DFT results

Cu5O4 in Cmmm / r2SCAN+U / heat of formation: -0.65 eV atom⁻¹
L12 scandium trialuminide / PBEsol / heat of formation: -0.47 eV atom⁻¹ [measured: formation enthalpy -174 kJ/mol (L12 ordered cubic, 300 K)]
AuCrMg2 in P21/m / r2SCAN / heat of formation: -0.33 eV atom⁻¹
ThAgNTe in P4/nmm / r2SCAN / heat of formation: -1.34 eV atom⁻¹
Ge3As6S in P21/c / r2SCAN+rVV10 / heat of formation: -0.09 eV atom⁻¹
NbAlPtO6 in P-421m / r2SCAN / heat of formation: -2.23 eV atom⁻¹
AlBe2LiO4 in P3m1 / r2SCAN / heat of formation: -2.93 eV atom⁻¹
Zr2InSiN5 in Cm / r2SCAN / heat of formation: -1.23 eV atom⁻¹
AlB in P-3m1 / r2SCAN / heat of formation: -0.01 eV atom⁻¹
ScPtO4 in I41md / r2SCAN / heat of formation: -1.84 eV atom⁻¹
AlMn5Ti4 in P4/m / r2SCAN / heat of formation: -0.18 eV atom⁻¹
Rh4La2LiAs3 in P-4m2 / r2SCAN / heat of formation: -1.03 eV atom⁻¹
antimony arsenide (SbAs) in R-3m / r2SCAN+rVV10 / heat of formation: 0.00 eV atom⁻¹
BaGa5Si3 in P-1 / r2SCAN / heat of formation: -0.22 eV atom⁻¹
MnLiN in Pmn21 / LDA / heat of formation: -0.68 eV atom⁻¹
Mo3GaN5 in Cm / r2SCAN / heat of formation: -0.50 eV atom⁻¹